Compound; Space group; System; measured; Functional; Remark; Result
MgCd3O4; Cmmm, No. 65; -; -; r²SCAN; -; K_0 151 GPa
W3SeF16; P1, No. 1; -; -; r²SCAN; -; volume 16.8 Å³ per atom
CuPS2; C2/c; -; -; r2SCAN+rVV10; -; enthalpy of formation -0.31 eV per atom
RhRu3Te8; R-3, No. 148; -; -; r²SCAN; -; volume 22.4 Å³ per atom
Mo3Ni20B6; Fm-3m; (311) surface, no spin; -; r²SCAN; -; E_surf 2.71 J/m^2
Zr3Al; I4/mmm, No. 139; -; -; r²SCAN; -; K_0 99 GPa
Al3BC; P63/mmc, No. 194; -; -; r²SCAN; -; "shear modulus 141 GPa; elastic modulus 324 GPa"
Sr2Ca2Ge2S3; R-3m; -; -; r2SCAN+rVV10; -; "mass per unit volume 3.66 g/cm³; decomposition energy (negative if stable) 29 meV/atom; atomization energy per atom 4.68 eV per atom"
Ni3GaSn2; P6/mmm, No. 191; -; -; r²SCAN; -; K_0 131 GPa
Ge2S3; R-3, No. 148; -; -; HSE06; -; calculated smallest valence-to-conduction band separation at the same k-point 2.50 eV
BaSr2Al2N4; Pnna; -; -; r²SCAN; -; "mass per unit volume 4.75 g/cm³; atomization energy per atom 4.72 eV per atom"
BaGe6N8; Imm2; -; -; r²SCAN; -; K_0 136 GPa
Ga2Ti4O9; C2/c; -; -; r²SCAN; -; calculated band gap 0.47 eV
LaAgOS; P4/nmm; -; -; r2SCAN+rVV10; -; "shear modulus 41 GPa; elastic modulus 105 GPa"
Hf3SnO7; Pca21, No. 29; -; -; r²SCAN; -; enthalpy of formation -3.33 eV per atom
Cs2Na10Pt13Cu10; C2/m, No. 12; -; -; r²SCAN; -; K_0 35 GPa
gamma-P3N5; -; -; volume = 9.25 Å³/atom (diffraction); r2SCAN+rVV10; -; volume 9.2 Å³ per atom
Tm2YCo; Pnma; -; -; r²SCAN; -; "mass per unit volume 8.21 g/cm³; density of states at the Fermi level 1.02 per eV per atom"
Ni13RuO14; R-3, No. 148; -; -; r2SCAN+U; -; enthalpy of formation -1.14 eV per atom
CaAl2ThO6; Pmn21, No. 31; -; -; PBE0; -; enthalpy of formation -3.41 eV per atom
Ag11Cr6O24; C2/m; -; -; r2SCAN+U; the magnetic order is undecided; total magnetic moment per atom 0.02 μB per atom
Co8Ir15Zn9; P3m1; (0001) surface; -; PET-MAD, on structures that it relaxed and DFT didn't; on the Ir3Zn side of (0001), next to Ir and Zn; dissociative adsorption energy of N2 with fragments on neighboring sites, relaxed and evaluated with a machine-learned potential 1.59 eV
CuMg2BS4; Pmn21, No. 31; -; -; r²SCAN; -; "mass per unit volume 2.87 g/cm³; decomposition energy (negative if stable) 68 meV/atom; atomization energy per atom 4.16 eV per atom"
Ti4C3N; I4/mmm, No. 139; dilute Cu impurity; -; r²SCAN; -; "E_sol(Cu) 2.58 eV; dissolution energy of copper at saturation 2.58 eV; change in supercell volume due to one Cu atom 8.8 Å^3; heat of solution at saturation minus that from the element 0.00 eV"